Simulation summary

Crystal & Space group & Case & Theory & Average volume per atom [A^3/atom] & measured \\
\hline
Sn5STe4 & I4/mmm & at 1.5 GPa & SevenNet-0 (machine-learned potential) & 30.2 & - \\
thiospinel CuTi$_2$S$_4$ & - & ε$_{biax}$ = -1% in the (001) plane & DFT-PBE & 17.8 & unstrained CuTi2S4 (Fd-3m): volume = 17.89 Å³/atom (293 K, diffraction) \\